Calculated properties

Crystal & Space group & Case & Functional & Remark & K$_{0}$ [GPa] & expt. \\
\hline
α-Al$_{2}$O$_{3}$ & R$\bar{3}$c, rhombohedral & - & optB86b-vdW & - & 240 & bulk modulus 250 GPa (ceramic, hot-pressed, density 3.92 g/cm3, ultrasonic velocity) \\
LiF & Fm-3m & - & PBEsol, Reuss's bound at 300 K, on the crystal relaxed again in that & - & 61 & bulk modulus 67.1 GPa (NaCl structure, 298 K, adiabatic) \\
half-Heusler ZrCoSb & - & - & PBE+D3 & - & 148 & bulk modulus 135 GPa \\
diamond-cubic Ge & - & - & optB86b-vdW & - & 63 & bulk modulus 75 GPa (4-coordinated) \\
ZnWO4 & P2/c & - & r2SCANh & - & 164 & bulk modulus 145 GPa (wolframite, powder, high-pressure x-ray diffraction) \\
tetragonal spinel Mn$_{3}$O$_{4}$ & - & at the r2SCAN+U geometry & RPA & - & 140 & bulk modulus 132.6 GPa (synchrotron X-ray diffraction to 7.2 GPa) \\
antifluorite Na$_{2}$S & Fm$\bar{3}$m, cubic & - & MS2 & - & 30 & bulk modulus 49.4 GPa (antifluorite) \\
B4 Fe3 Gd1 O12 & R32, rhombohedral & - & revPBE+D3 & D3 may have made this false & 155 & - \\
rutile-type NiF$_{2}$ & - & - & r2SCAN & - & 129 & bulk modulus 119.75 GPa (298 K, isothermal) \\
C2 Ge1 Ti3 & P6$_{3}$/mmc, hexagonal & - & PBE0 & - & 195 & bulk modulus 169 GPa (sound velocities) \\
fluorite-type SrCl$_{2}$ & Fm$\bar{3}$m, cubic & - & LAK & - & 42 & bulk modulus 34.3 GPa \\
layered perovskite Sr2RuO4 & I4/mmm & - & BLYP & - & 123 & - \\
hexagonal LuMnO$_{3}$ & P6$_{3}$cm, hexagonal & - & r2SCANh & - & 181 & - \\
face-centered cubic Pb & - & - & r2SCAN+D4 & - & 46 & bulk modulus 43 GPa (298 K, isothermal) \\
IrAs3 & Im-3 & - & PBE+D3 & - & 141 & bulk modulus 150 GPa (skutterudite) \\
hcp Tb & - & - & PET-OMat, Reuss's bound at 300 K, on a structure that the potential relaxed and DFT didn't & - & 33 & bulk modulus 38.7 GPa (α, close-packed hexagonal, 300 K) \\
gamma′-Ni3Al & Pm-3m & - & r2SCANh & - & 200 & bulk modulus 179.3 GPa (L1_2) \\
paraelectric CsH$_{2}$PO$_{4}$ & - & - & r2SCAN, Reuss's bound, as under hydrostatic pressure & - & 23 & - \\
C2 K2 Mg1 O6 & R$\bar{3}$m, rhombohedral & - & LAK, Reuss's bound, as under hydrostatic pressure & - & 64 & bulk modulus 57 GPa (single crystal, synchrotron single-crystal XRD in a diamond-anvil cell) \\
Hf$_{2}$SnC MAX phase & - & - & PBE & - & 137 & bulk modulus 169 GPa (MAX phase) \\
terbium iron garnet (Tb$_{3}$Fe$_{5}$O$_{12}$) & - & - & r2SCAN+U, Reuss's bound at 300 K & - & 161 & - \\
rock-salt EuTe & Fm$\bar{3}$m, cubic & - & HSEsol & - & 37 & bulk modulus 35.7 GPa (77.6 K) \\
cubanite (CuFe$_{2}$S$_{3}$) & Pnma, orthorhombic & - & r2SCANh & - & 69 & bulk modulus 64 GPa (orthorhombic cubanite, powder, 300 K, XRD volume compression) \\
Fe1 Gd1 O3 & Pnma, orthorhombic & - & r2SCAN+D3, under hydrostatic pressure & - & 194 & bulk modulus 182.9 GPa (orthorhombic perovskite, single crystal, high-pressure single-crystal X-ray diffraction) \\